Crystal  Space group  Case  Theory  Remark  Result  experimental value
cubic barium titanium oxide  #221  applied [001]–[110] shear of +1.8%  r2SCAN meta-GGA  -  energy difference ΔE with respect to the unstrained lattice 1.689 meV per atom; stress in shear 2.376 GPa  -
Au6CdZrSe6  R3  at 4 GPa  GGA-PBEsol  -  theoretical band-gap energy 0.00 eV  -
Li4AsH  I41/a  -  PBE+D3  -  lowest zone-centre optic mode frequency (negative when imaginary) 67.54 cm^-1  -
CuPt-ordered Ga₀.₅Al₀.₅As  -  -  PBE+D3(BJ)  -  conduction-band effective mass 0.06 mₑ  -
cubic potassium tantalum oxide  -  -  GGA-PBEsol  -  theoretical band-gap energy 2.09 eV  band gap = 3.6 eV (perovskite)
willemite-II Si3N4  I-43d  -2.4% uniaxial strain along [111]  HSE06@PBE  -  theoretical minimum direct energy gap 5.462 eV  unstrained Si3N4 (Fd-3m): band gap = 4.85 eV (powder, soft X-ray emission and absorption)
ZnCdPbO₃  #99  3 GPa  DFT-LDA  -  DOS near E_F (about ±0.4 eV) 0.071 states/eV per atom  -
WHfSe₂Te₂  #187  -  HSE06 hybrid DFT  -  theoretical band-gap energy 0.00 eV  -
Cd₂MgS₂Se  #156  -  GGA-PBE  -  bulk modulus B_0 51 GPa  -
HfTi₂Se₅Te  -  2D sheet  GGA-PBEsol  -  ⟨d_NN⟩ 2.575 Å; vertical height h between the lowest and highest atoms 3.434 Å; a-axis lattice constant 3.554 Å; b 18.70 Å; average nearest-neighbor distance at the 6-coordinate Ti site 2.584 Å  -
scandium orthotantalate (ScTaO₄)  #65  -  GGA-PBE  -  m_h* (harmonic average over directions) 2.196 mₑ  -
cubic perovskite ScLaO₃  -  -  MACE-MPA-0 (machine-learned potential)  -  mean atomic volume 13.5 Å³/atom  ScLaO3 (Pnma): volume = 13.31 Å³/atom (diffraction)
Ba₂PbZr₃O₉  #123  -  MACE-MPA-0 (machine-learned potential)  -  bulk modulus B_0 154 GPa  -
ordered MoSe₁.₅Te₀.₅  #164  -  DFT-LDA  doubtful: the gap is so narrow that the bands may be inverted  m_h* (harmonic average over directions) 1.431 mₑ  -
NiCdCuAl  #216  -  MACE-MPA-0 (machine-learned potential)  without LO-TO splitting  highest Γ-point phonon frequency 258 cm^-1  -
B2 MgAg  -  8 GPa  GGA-PBEsol  -  a-axis lattice constant 3.187 Å; density 6.782 g/cm3; ⟨d_NN⟩ 2.760 Å; minimum distance from Ag to its nearest neighbors 2.760 Å; longest Ag–neighbour distance in the first coordination sphere 2.760 Å; ΔV/V_0 -8.461 %  MgAg (beta', Pm-3m) at ambient pressure: density = 6.033 g/cm³ (single crystal, 300 K); MgAg (B2, Pm-3m) at ambient pressure: a = 3.32 Å
BaCaAl₇Ga  #3  +1% equibiaxial strain in (010)  GGA-PBE  -  longest Ca–neighbour distance in the first coordination sphere 3.634 Å; ε_⊥ (normal to the (010) plane) -0.918 %  -
InGa₂Al₂N₅  #160  -  r2SCAN meta-GGA  -  m_h* (harmonic average over directions) 0.673 mₑ  -
indium monoiodide (InI)  -  2D sheet, uniaxial strain ε_yy = +1%, y in-plane and ⊥ shortest lattice vector  DFT-LDA  -  CBM depth below vacuum 3.06 eV  -
hexagonal tungsten monocarbide  #187  8 GPa  GGA-PBE  -  a-axis lattice constant 2.901 Å; lattice parameter c 2.832 Å; density 15.75 g/cm3; ⟨d_NN⟩ 2.193 Å; minimum distance from C to its nearest neighbors 2.193 Å; longest C–neighbour distance in the first coordination sphere 2.193 Å  WC (hexagonal, P-6m2) at ambient pressure: a = 2.9, c = 2.83 Å; WC (simple hexagonal, P-6m2) at ambient pressure: density = 15.7 g/cm³
HfWS2Se2  P3m1  at 1 GPa  vdW-DF-cx  -  DOS near E_F (about ±0.4 eV) 0.187 states/eV per atom  -
Fe₂Co₃PtNi₂  #47  -2% equibiaxial strain in (001)  EAM (force field)  -  energy difference ΔE with respect to the unstrained lattice 3.907 meV per atom; average in-plane stress (σ_xx + σ_yy)/2 (tensile > 0) -2.990 GPa  -
Ga₇PAs₆  #160  -1.2% equibiaxial strain in (0001)  PET-MAD-S 1.6 (machine-learned potential)  -  energy difference ΔE with respect to the unstrained lattice 3.243 meV per atom; average in-plane stress (σ_xx + σ_yy)/2 (tensile > 0) -1.935 GPa  -
Ca₂TiSnO₆  #123  12 GPa  r2SCAN meta-GGA  doubtful  conduction-band effective mass 0.65 mₑ  -